DFT results

| formula | symmetry | case | method | remark | result | measured |
|---|---|---|---|---|---|---|
| Ti12Li6Na2B32Cl | R-3m, #166 | - | r2SCAN meta-GGA | - | calculated density 3.28 g cm⁻³; energy of cohesion 5.91 eV atom⁻¹; N(EF) 0.111 per eV per atom | - |
| magnesium fluorozirconate (MgZrF6) | P21/c, #14 | - | HSE06 hybrid DFT | - | calculated band-gap energy 9.23 eV | - |
| Co5Si | P-3m1, #164 | - | r2SCAN meta-GGA | - | shear modulus 99 GPa; elastic modulus (E) 257 GPa | - |
| lead(II) metavanadate (PbV2O6) | C2/m, #12 | - | r2SCAN meta-GGA | - | E_f -2.30 eV atom⁻¹ | PbV2O6 (Pnma): formation enthalpy -1842 kJ/mol (room-temperature solution calorimetry) |
| Zr9N10 | P63/mmc, #194 | - | r2SCAN meta-GGA | - | K0 236 GPa | - |
| AlBiO4 | P-421m, #113 | - | HSE06 hybrid DFT | - | calculated band-gap energy 1.29 eV | - |
| ZnSnP2 | P3m1 | - | r²SCAN+rVV10 | - | volume per atom 20.5 A^3/atom | - |
| Ir2YK3Te6 | C2/m, #12 | start: r²SCAN | GW (G₀W₀@r²SCAN) | - | calculated band-gap energy 1.67 eV | - |
| kyanite-type Al2GeO5 | P-1 | (101) surface | r2SCAN meta-GGA | - | surface energy σ 1.44 J/m^2 | - |
| Sc5Se6S2 | Immm, #71 | - | r²SCAN+rVV10 | - | net magnetic moment μ 0.00 μB per atom | - |
| paraelectric LN(11-26) | - | - | G₀W₀@r²SCAN, with the vacuum from r²SCAN | a learned potential puts a cut that couldn't be used 0.10 J/m² lower; the crystal distorts in a learned potential | EA (G0W0) 4.23 eV; ionisation energy of the most stable surface (G₀W₀) 8.27 eV | LiNbO3 (R3c): electron affinity 1.5 eV |
| Ga6ZnOs4Si(100) | P2, #3 | - | r2SCAN meta-GGA | - | surface energy σ 1.92 J/m^2 | - |
| trilithium vanadate (Li3VO4) | I-42m, #121 | neutral oxygen vacancy, O-rich chemical potentials | r2SCAN meta-GGA | - | defect formation enthalpy ΔHf 5.71 eV | - |
| MoSn11Pb4Te16 | I4/mmm, #139 | - | r²SCAN+rVV10 | the magnetic order is undecided | net magnetic moment μ 0.12 μB per atom | - |
| (H3O)LiSO4 | Pna21 | - | an optimally tuned hybrid (PBE-based) | - | calculated lowest direct band gap minus fundamental band gap from the optimally tuned hybrid 0.00 eV; optimally tuned short-range exact-exchange fraction 43.9 %; ⟨r²⟩ − ⟨r⟩² of the Wannier function used for tuning 2.90 Å² | - |
| ordered Sc0.5Ga0.5N | Pna21, #33 | - | DD-RSH-CAM with spin-orbit coupling | - | calculated band-gap energy 4.85 eV | - |
| PaCuBa2O6 | Fm-3m, #225 | - | r2SCAN meta-GGA | - | calculated min. direct gap 1.13 eV | - |
| TiSnWO7 | P21/c | - | r²SCAN+rVV10 | - | E_f -2.48 eV atom⁻¹ | - |
| SnPd7Si2(001) | I4/mmm, #139 | - | RPBE | on the PdSn side of (001), nearest to Pd and Sn | RPBE activation energy for CO2 dissociation from the gas phase 1.95 eV; RPBE dissociative adsorption energy of CO2 (adjacent fragments) 1.36 eV; ETS for CO2 dissociation in RPBE 1.95 eV | - |
| erbium vanadate (ErVO4) | I41/a, #88 | - | HSE06 hybrid DFT | 4f levels left out | calculated band-gap energy 4.27 eV | - |
| W2RbO6(311) | Fd-3m, #227 | - | r2SCAN meta-GGA | - | surface energy σ 0.73 J/m^2 | - |
| YCu6O8 | Fm-3m | - | r2SCAN meta-GGA | - | K0 144 GPa | - |
| NbKTe2(010) | Cm, #8 | - | r²SCAN+rVV10 | - | valence band maximum below the vacuum level 3.56 eV | - |
| KAlSb4 | Pnma | - | HSE06 hybrid DFT | - | volume per atom 33.6 A^3/atom | - |